DFT results

Within HSE06, α-CdSO4 (space group Pmn21) is found to have a lattice parameter along the a axis of 6.519 Å, a unit-cell edge length b of 4.806 Å and a lattice constant c of 4.830 Å. Experiment gives it a = 6.558, b = 4.698, c = 4.719 Å (diffraction, on the paper's own axes).
Within optB86b-vdW, orthorhombic zinc monoantimonide is found to have an effective isotropic shear modulus μ of 29.4 GPa, an E_iso of 74.0 GPa, a polycrystalline Poisson's ratio ν of 0.259, a C11 of 86.2 GPa, a C12 of 32.1 GPa and a C13 of 32.3 GPa. In the lab, ZnSb (Pbca) shows a shear modulus of 30.6 GPa (polycrystal, 295 K, from ultrasonic speeds and density), a Young's modulus of 80.6 GPa (single crystal, 300 K, Hill average of ultrasonic elastic constants) and a Poisson's ratio of 0.253 (single crystal, 300 K, Hill average of ultrasonic elastic constants).
α-IO7Sb5 was studied in HSEsol, where its volume equals 18.9 A^3/atom. When it is measured, the volume is 19.20 Å³/atom (diffraction).
Within r2SCANh, EuGeS4Zn (space group Fddd, #70) is found to have a spin magnetic moment μS on the europium atom of 6.91 μ_B.